DFT results

We ran PBEsol on Sr4SeS3 [Pm-3m] and found that its average volume per atom is 27.5 Å³/atom.
We ran PET-OMat-S (machine-learned potential) on Ta2B [P-3m1] and found that its average volume per atom is 14.6 Å³/atom. Experiment gives Ta2B (I4/mcm) a volume of 13.56 Å³/atom (diffraction).
We ran BLYP+D3 on CsO (cesium oxide) [Immm] and found that its average volume per atom is 28.3 Å³/atom. When it is measured, the volume is 26.11 Å³/atom (diffraction).
We ran r²SCAN on Ta2CuAl intermetallic [P4/mmm] and found that its average volume per atom is 15.7 Å³/atom.
When zinc blende AlP [F-43m] (-1% biaxial strain parallel to (001)) is calculated with RPBE, the average volume per atom is 21.1 Å³/atom.
When PbTiO3 (lead titanium oxide) [P4mm] is calculated with PBE (remark: doubtful: it relaxed to a cell whose proportions differ from the given one's by over 8%), the average volume per atom is 14.1 Å³/atom. As measured, PbTiO3 (P4mm) has a volume of 12.67 Å³/atom (158 K, diffraction).
When hcp Ru (under 1.5 GPa pressure) is calculated with GFN1-xTB (tight binding), the average volume per atom is 14.0 Å³/atom. When Ru (P63/mmc) at ambient pressure is measured, the volume is 13.57 Å³/atom (diffraction).
When Heusler LiIrGa2 (under 12 GPa pressure) is calculated with LDA, the average volume per atom is 12.3 Å³/atom. Measurements on LiIrGa2 (Fm-3m) at ambient pressure find a volume of 13.53 Å³/atom (diffraction).
When GeSiC2 [P-4m2] is calculated with PBE, the average volume per atom is 11.4 Å³/atom.
We ran MEAM (force field) on fcc Ti (under 8 GPa pressure) and found that its average volume per atom is 16.5 Å³/atom. In experiments on Ti (P63/mmc) at ambient pressure, the volume is 17.66 Å³/atom (diffraction).
When rock salt LaTe [Fm-3m] (-1.5% biaxial strain parallel to (111)) is calculated with r²SCAN, the average volume per atom is 34.0 Å³/atom. Experiment gives unstrained LaTe (Fm-3m) a volume of 33.22 Å³/atom (diffraction).
We ran PBEsol on gamma-TiCu (+1% biaxial strain parallel to (001)) and found that its average volume per atom is 13.9 Å³/atom. In experiments on unstrained TiCu (P4/nmm), the volume is 14.22 Å³/atom (diffraction).
When MgO [Fm-3m] (at 3 GPa) is calculated with PET-OMat-S+D3(BJ) (machine-learned potential), the average volume per atom is 9.2 Å³/atom. As measured, MgO (Fm-3m) at ambient pressure has a volume of 9.35 Å³/atom (300 K, diffraction).
When rhombohedral perovskite KNbO3 (-2.25% biaxial strain parallel to (0001)) is calculated with PBEsol, the average volume per atom is 12.5 Å³/atom. In the lab, unstrained KNbO3 (P4mm) shows a volume of 12.98 Å³/atom (diffraction).
When K2Mg2SbP [Imma] is calculated with PBEsol, the average volume per atom is 28.2 Å³/atom.
We ran PET-OMAD-S (machine-learned potential) on InAl2N3 [I-4m2] and found that its average volume per atom is 12.0 Å³/atom.